Simulation summary

C$_{12}$H$_{16}$CdN$_{2}$Se$_{8}$ in C2/m, No. 12 was studied in HSE06+D3(BJ) (remark: doubtful: it includes the strain energy of another functional's geometry), where its heat of formation equals 0.09 eV/atom. Within PET-OMAD-S (machine-learned potential), Mg$_{2}$Cd$_{5}$STe$_{6}$ in Cm, No. 8 (-1% uniaxial strain parallel to [010]) is found to have a volume per atom of 32.3 A^3/atom. Within SG4, TeO3 in R-3c is found to have a volume per atom of 11.7 A^3/atom. Measurements on it find a volume of 11.27 Å³/atom (diffraction). CaPbHfNbO$_{6}$ in P4/nmm, No. 129 was studied in GGA-PBEsol, where its density of states within about 0.4 eV of the Fermi energy equals 0.354 states/eV per atom.